Calculated properties

Within PBEsol, Mg4Hg3Pb [Im-3m] is found to have an ω_log of 6.6 meV, a λL (clean limit) of 30 nm, a ξ_clean of 812 nm, a superconducting gap variation over the Fermi surface of 25 % and a product λ⟨ω²⟩ of EPC constant and mean square phonon frequency of 75 meV². rhombohedral AlGeTe [R-3m] was studied in r2SCAN+D4, where its net magnetization equals 0.00 μB/atom. Within GW (G0W0@r2SCAN), rhombohedral CsYTe2 [R-3m] (start: r²SCAN) is found to have a calculated bandgap energy of 2.60 eV. tetragonal Ag2HgBr4 [I-4] was studied in at 0 K, r2SCAN, where its maximum rij^S equals 16.16 pm/V, its n³r^S in the optimum orientation equals 138.1 pm/V and its highest ratio of constant-strain n³r to relative permittivity along the field equals 13.98 pm/V. Within r2SCAN, SrSiF6 [Fm-3m] is found to have a V/N of 17.2 Å3/atom. hexagonal CaMgGa [P-62m] was studied in r2SCAN, where its integrated solar absorptance A_sol of an optically flat surface equals 36 %, its plasmonic quality factor −ε1/ε2 at 300 nm equals 0.94, its R at 300 nm equals 57 %, its light transmittance τv of a layer of thickness 10 nm under daylight illumination equals 25 % and its difference in reflectivity between polarization directions at a wavelength of 300 nm equals 2 points. Within a learned potential, on a structure that the potential relaxed and DFT didn't, LiHgB3O6 [P-1] is found to have a volume of the MLFF-optimized structure without DFT optimization of 12.60 Å3/atom, a MLFF formation energy E_form of the MLFF-optimised structure without DFT re-optimisation of -2.248 eV atom⁻¹ and a MLIP energy above competing phases (MLIP-relaxed structure, no DFT relaxation) of 68 meV atom⁻¹. Within r2SCAN, KTlF2 [Fm-3m] is found to have a mass per unit volume of 6.48 g/cm3, an energy relative to competing phases of 117 meV atom⁻¹ and an atomization energy per atom of 3.46 eV atom⁻¹. Within the Bethe-Salpeter equation (on r2SCAN's bands, from HSE06's gap), monoclinic Ba8Ti3SiS16 [Pm] (gap: HSE06) is found to have an excitation energy of the lowest bright exciton (using the HSE06 band gap) of 2.57 eV. Within r2SCAN+rVV10, rhombohedral ZrI [R-3m] is found to have a V/N of 29.3 Å3/atom. Within r2SCAN+D4, stibnite Sb2S3 [Pnma] is found to have a mass per unit volume of 4.53 g/cm3 and an energy relative to competing phases of -65 meV atom⁻¹. In experiments on Sb2S3 (Pnma), the density is 4.64 g/cm³ (orthorhombic). cubic LiIr2Sb [Fm-3m] was studied in r2SCAN, where its V/N equals 14.6 Å3/atom. Within r2SCAN, rhombohedral Pb2ZnWO6 [R3m] is found to have a V/N of 13.1 Å3/atom. Mg2P2Se6 [P-31m] was studied in r2SCAN+rVV10, where its mass per unit volume equals 4.03 g/cm3, its energy relative to competing phases equals -91 meV atom⁻¹ and its atomization energy per atom equals 3.42 eV atom⁻¹. Within HSE06, monoclinic CsTlCl2 [Pm] is found to have a calculated bandgap energy of 3.69 eV. Within r2SCAN, rhombohedral KNbO3 [R-3] is found to have a heat of formation of -2.75 eV atom⁻¹. In the lab, KNbO3 (orthorhombic perovskite, Amm2) shows a formation enthalpy of -1336 kJ/mol (powder, 298 K, oxide melt solution calorimetry with thermochemical cycle).